Task: estimate the PET-OMAD-S (machine-learned potential) result for AgAlO2 (space group P63/mmc) (-1.2% biaxial strain in the (11-20) plane).
Answer: strain energy Es 4.294 meV atom⁻¹ and mean in-plane stress σ∥ (positive = tensile) -5.331 GPa

Q: What does PET-MAD-S 1.6 (machine-learned potential) give for TaWCN (space group #156) (remark: doubtful: it relaxed to a cell whose proportions differ from the given one's by over 8%)?
A: The elastic constant C44 is 150.0 GPa, the Voigt-Reuss-Hill Poisson ratio ν_VRH is 0.326, the polycrystalline P-wave velocity is 5.689 km s⁻¹, the shear sound speed (polycrystalline) is 2.890 km s⁻¹ and the θD from elastic constants is 436.0 K.

Q: What does MACE-MPA-0 (machine-learned potential) give for VNb2CN2 (space group P-3m1) (remark: without LO-TO splitting)?
A: The top zone-centre optical mode is 505 cm⁻¹.

Task: estimate the PET-OMAD-S (machine-learned potential) result for Cu3In2 (space group #64).
Answer: arithmetic mean of the Voigt and Reuss shear moduli 29.40 GPa, VRH Young's modulus 79.69 GPa, total-energy difference E − E_P-3m1 1.86 meV atom⁻¹, Voigt-Reuss-Hill Poisson ratio ν_VRH 0.355, polycrystalline P-wave velocity 3.862 km s⁻¹ and shear sound speed (polycrystalline) 1.831 km s⁻¹

Task: estimate the BEEF-vdW result for Ag8Cd (space group #139).
Answer: atomic volume 18.9 Å³ per atom

Q: What does MS0 give for Pb3ZnS4 (space group #25)?
A: The hole effective mass (harmonic mean over directions) is 0.296 m_e.

Task: estimate the r²SCAN result for CaTi2O4-type magnesium aluminum oxide.
Answer: B0 221 GPa
Experiment gives MgAl2O4 (Cmcm) a bulk modulus of 204 GPa (powder, X-ray diffraction in a helium-loaded diamond anvil cell).

Task: estimate the HSE12 result for AlB3As4 (space group R3m).
Answer: calculated smallest valence-to-conduction band gap at the same k-point 1.973 eV

Q: What does HSEsol give for Cs2N3Br (space group #127)?
A: The average electron effective mass is 0.66 m_e.

Q: What does BLYP give for ordered CaAl1.5Ga2.5 (space group #38) ((010) in-plane biaxial strain of +3%)?
A: The near-Fermi-level density of states (DOS, window half-width ≈ 0.2 eV) is 0.235 states/eV per atom.

Task: estimate the SevenNet-0 (machine-learned potential) result for Ta3Ni (space group #223).
Answer: lowest zone-center optical phonon frequency (negative if imaginary) 71.45 cm⁻¹

Task: estimate the r²SCAN result for MgIn2SiN4 (space group #121).
Answer: B0 161 GPa